DFT results

When In₂Ti₆ON (space group Fm3̄m) is calculated with hybrid DFT (HSE06) (remark: doubtful: it includes the strain energy of another functional's geometry), the formation energy is -1.05 eV per atom.

We ran PET-MAD-S 1.6+D3(BJ) (machine-learned potential) on WSc₂N₄ (space group Fddd) and found that its formation energy is -1.41 eV per atom.

When Zn₆AgPd₂ (space group P6̄2m) is calculated with MACE-MPA-0 (machine-learned potential), the formation energy is -0.24 eV per atom.

When Sn₄Au₃CuSb₄ (space group P4̄3m) is calculated with hybrid DFT (HSE06), the formation energy is 0.02 eV per atom.

We ran DFT-PBEsol on Al₂Hf (space group P6/mmm) and found that its formation energy is -0.35 eV per atom.

When CuInSe2 (space group P-4m2) is calculated with WC (remark: doubtful: it includes the strain energy of another functional's geometry), the formation energy is -0.40 eV per atom. In experiments on CuInSe2 (I-42d), the formation enthalpy is -0.52 eV/atom.

When InCu₅ (space group P6̄m2) is calculated with optPBE-vdW, the formation energy is 0.20 eV per atom.

We ran hybrid DFT (HSE06) on Zn₂BeO₃ (space group Imm2) and found that its formation energy is -1.91 eV per atom.

We ran optPBE-vdW on MgNiSc (space group P6̄2m) and found that its formation energy is -0.32 eV per atom.

We ran r2SCAN+rVV10 on Cu₄YMg (space group F4̄3m) and found that its formation energy is -0.22 eV per atom.

When SnTlAgCl₃F₃ (space group P1) is calculated with DFT (LDA) (remark: doubtful: it includes the strain energy of another functional's geometry), the formation energy is -1.57 eV per atom.

When TaCs₂FrO₄ (space group I4̄2m) is calculated with hybrid DFT (HSE06), the formation energy is -2.21 eV per atom.

When In3PAs2 (space group Imm2) is calculated with DFT (r2SCAN), the formation energy is -0.38 eV per atom.

When RhCa₂ (space group Fm3̄m) is calculated with SCAN (remark: doubtful: it includes the strain energy of another functional's geometry), the formation energy is -0.30 eV per atom.

When Ru₂YSrGe₂ (space group P4mm) is calculated with AM05, the formation energy is -0.54 eV per atom.

When Co₃Mo (space group Pm3̄m) is calculated with hybrid DFT (HSE06) (remark: doubtful: it includes the strain energy of another functional's geometry), the formation energy is 0.45 eV per atom. Experiment gives Co3Mo (P63/mmc) a formation enthalpy of -21.2 kJ/mol (298 K, solid-electrolyte emf data).

We ran DFT (r2SCAN) on Ca₂Ba₂As₂O (space group I4/mmm) and found that its formation energy is -1.97 eV per atom.

We ran DFT-PBEsol on ordered Ba₀.₂Sr₀.₈ (space group R3̄m) and found that its formation energy is 0.00 eV per atom.

When ordered In₀.₂Al₀.₈N (space group I4̄) is calculated with DFT (r2SCAN), the formation energy is -1.34 eV per atom.

We ran MS1 on WYBaNaO₆ (space group F4̄3m) and found that its formation energy is -2.79 eV per atom.

When SnTi₂PbO₆ (space group R3m) is calculated with hybrid DFT (HSE06), the formation energy is -2.33 eV per atom.

We ran DFT-PBEsol on Mg₅Cd₂Se₇ (space group R3m) and found that its formation energy is -1.03 eV per atom.

We ran AM05 on SnCSi (space group P3̄m1) and found that its formation energy is 0.46 eV per atom.

When Pd3PtPb4 (space group Pm) is calculated with PET-MAD-S 1.6 (machine-learned potential), the formation energy is -0.28 eV per atom.